crystal & space group & system & method & result & experiment \\
\hline
NaPbPt$_6$O$_8$ & Pm-3, #200 & - & DFT (PBEsol) & crystal density 13.22 g cm⁻³; electronic density of states at the Fermi level N(E$_F$) 0.24 per eV per atom & - \\
CaRuIr & Imma, #74 & - & DFT (r2SCAN) & theoretical E$_g$ 0.0 eV & - \\
antiperovskite Ca3SnO & Pm-3m & - & DFT (r2SCAN) & atomic volume 22 A^3/atom & volume = 22.59 Å³/atom (diffraction) \\
LuYInSbO$_7$ & Imma, #74 & - & hybrid DFT (HSE06) & theoretical minimum direct band gap 3.91 eV & - \\
NaCu$_2$AsS$_4$ & Pmn2$_1$, #31 & - & DFT (r2SCAN) & shear modulus of elasticity 20 GPa; Young's modulus (Y) 54 GPa & - \\
NaLiB$_2$C$_2$ & P6$_3$/mmc, #194 & - & DFT (r2SCAN) & theoretical minimum direct band gap 1.17 eV & - \\
Ni$_3$C & R-3c, #167 & - & DFT (r2SCAN) & atomic volume 10 A^3/atom & - \\
Ge$_2$As$_2$S$_7$ & Fdd2, #43 & - & r2SCAN with the gap of HSE06, with independent particles & k$_{film}$(193 nm) 1.20; 193 nm refractive index (RI) of the film 2.30 & - \\
LaCI & C2/m, #12 & - & DFT (r2SCAN) & atomic volume 30 A^3/atom & - \\
BeAlCrSe$_4$ & Imma, #74 & - & DFT (PBEsol) & magnetic moment 0.0 μ_B/atom & - \\
GaAlAs2 & R3m & temperature: 300 & Boltzmann equation in PET-MAD, on a structure that the potential relaxed and DFT didn't & off-diagonal share of the lattice thermal conductivity at 300 K in an MLIP-based BTE calculation 0.18 %; 4ph share of the total scattering rate of heat-carrying phonons at 300 K (phonon BTE with an ML potential) 11.1 %; phonon mean free path at 50% cumulative lattice thermal conductivity at 300 K (BTE, machine-learning potential) 181.4 nm; phonon thermal conductivity along a at 300 K from the BTE with MLIP force constants 42.65 W/(m K); bb component of the lattice thermal conductivity tensor at 300 K (BTE with MLIP force constants) 42.65 W/(m K); lattice contribution to the c-axis thermal conductivity at 300 K from Boltzmann transport theory with a machine learning potential (MLP) 35.16 W/(m K) & Al0.5Ga0.5As (alloy, F-43m): thermal conductivity = 11 W/(m K) (alloy) \\
Be$_2$AlF$_7$ & C2, #5 & - & DFT (r2SCAN) & magnetic moment 0.0 μ_B/atom & - \\
Li2AlNbO4 & P63/mmc & element: O & DFT (r2SCAN) & avg. screening shift (O 1s) 1.76 eV & - \\
NiPd$_3$O$_4$ & Pnnm, #58 & - & r2SCAN+U & enthalpy of formation -0.8 eV atom⁻¹ & - \\
ordered Mg$_{0.2}$Zn$_{0.8}$Se & P3m1, #156 & - & DFT (r2SCAN) & bulk modulus 61 GPa & - \\
NdMnB$_4$ & Pbam, #55 & (021) slab & DFT (r2SCAN) & electron work function 3.5 eV & - \\